* TiRuAl$_2$ [F-43m], +2.25% biaxial strain in the (111) plane: MACE-MPA-0 (machine-learned potential) E$_{strained}$ − E$_{unstrained}$ 12.24 meV atom⁻¹, ⟨σ$_∥$⟩ (tension positive) 5.720 GPa
* MgSc$_2$S$_4$ [R-3m], on the lattice of MgAl2S4: HSE06+D3 average distance from each atom to its closest neighbor 2.367 Å, average nearest-neighbor distance at the 4-coordinate Sc site 2.381 Å
* W$_2$IrRh$_3$Al$_2$ [Cmcm]: DFT (PBEsol) enthalpy of formation -0.63 eV per atom
* Hf$_2$CoPd$_9$ [P4/mmm]: PET-OMat-S (machine-learned potential) V/N 15.6 Å3/atom
* SrCaBi$_4$O$_8$ [Cm]: MACE-MPA-0+D3(BJ) (machine-learned potential) enthalpy of formation -1.93 eV per atom
* ceria (CeO$_2$): DFT (PBEsol) calculated lowest direct bandgap 2.052 eV; vs expt.: smallest direct gap = 3.27 eV (cubic fluorite, powder, UV-vis absorption)
* PtFeCo$_6$ [Cmmm]: hybrid DFT (HSE06) calculated energy gap 0.00 eV
* Mo$_4$Ru$_5$Al [P4/mmm]: PET-MAD-S 1.6 (machine-learned potential) V/N 14.4 Å3/atom
* Mg$_4$SnSe$_5$ [R-3m], +2.25% shear strain between [0001] and [11-20]: hybrid DFT (HSE06) calculated energy gap 1.36 eV
* DyIBr [P2$_1$/m]: TM DOS within ~0.2 eV of E$_F$ 2.317 states/eV per atom, DOS spin polarization near E$_F$ -82.04 %, maximum site-projected spin moment 4.082 Bohr magnetons
* Ca$_4$FeNi$_2$C$_5$ [C2/m], -1.5% biaxial strain in the (001) plane: MACE-MPA-0 (machine-learned potential) (remark: not the ground state) V/N 15.6 Å3/atom
* TaPd [Pm-3m]: HISS DOS within ~0.2 eV of E$_F$ 1.170 states/eV per atom, Fermi velocity averaged over the Fermi surface 4.204 10⁵ m/s, energy relative to the P4/nmm phase 535.6 meV atom⁻¹